{"formula": "Fe2Ti4O", "sg": "Fd-3m", "xc": "r2SCAN", "bulk modulus [GPa]": 159}
{"formula": "InCd2BiO6", "sg": "R3", "xc": "r²SCAN shifted to the HSE06 gap", "calculated onset above band gap [eV]": 0.57, "onset of direct absorption at 10 per μm [eV]": 2.82, "direct absorption at 589 nm [per μm]": 0.83, "efficiency of an ideal solar cell 0.5 μm thick by direct absorption [%]": 16.9}
{"formula": "InAu4Sc", "sg": "C2/m", "xc": "r2SCAN", "states at the Fermi level per eV per atom of its element (Sc 3d)": 0.63, "states at the Fermi level per eV per atom of its element (Au 5d)": 0.051, "states at the Fermi level per eV per atom of its element (In 5s)": 0.10, "states at the Fermi level per eV per atom of its element (In 5p)": 0.31}
{"formula": "AlV4Ti", "sg": "Cmmm", "xc": "r2SCAN", "net moment [μB per atom]": 0.0}
{"formula": "ZnK2Si2O6", "sg": "C222_1", "xc": "r2SCAN", "bulk modulus [GPa]": 56}
{"formula": "Al6Cu5Rh", "sg": "Cmmm", "xc": "r2SCAN", "resistivity times mean free path along worst axis [×10⁻¹⁶ Ω m²]": 19.7}
{"formula": "Ni(SCN)2 (nickel thiocyanate)", "sg": "C2/m", "experiment": "ordered moment 1.75 μB (for Ni, at 1.5 K, by neutron diffraction, on a powder)", "xc": "r²SCAN+rVV10", "largest spin moment within a sphere [μB]": 1.46}
{"formula": "Al4SrBa", "sg": "F-43m", "xc": "r2SCAN", "reflectance (450 nm) [%]": 57, "reflectance (550 nm) [%]": 57, "reflectance (633 nm) [%]": 65, "reflectance (650 nm) [%]": 65}
{"formula": "NbHf", "sg": "P4/nmm", "xc": "r2SCAN", "absorption of a small sphere in water (400 to 700 nm) [μm²/μm³]": 17, "absorption of a small sphere in water (700 to 1350 nm) [μm²/μm³]": 4.1}
{"formula": "AlBiAg2S4", "sg": "Pmn2_1", "xc": "r²SCAN shifted to the HSE06 gap", "calculated onset above band gap [eV]": 0.46, "onset of direct absorption at 10 per μm [eV]": 2.93, "direct absorption at 589 nm [per μm]": 0.00, "efficiency of an ideal solar cell 0.5 μm thick by direct absorption [%]": 11.1}
{"formula": "NiCoMnSb", "sg": "F-43m", "xc": "r2SCAN", "unscreened plasma energy of free electrons [eV]": 4.87, "lowest plasmon [eV]": 19.04, "sunlight absorbed by an opaque piece [%]": 48, "daylight through a 10 nm film [%]": 24, "mean interband ε2 from 800 to 2500 nm": 12}
{"formula": "MnV3P6O24", "sg": "P1", "xc": "r²SCAN+U shifted to the HSE06 gap", "refractive index at 589 nm (at 7° from b)": 2.33, "refractive index at 589 nm (at 40° from a)": 2.41, "refractive index at 589 nm (at 55° from c)": 2.58}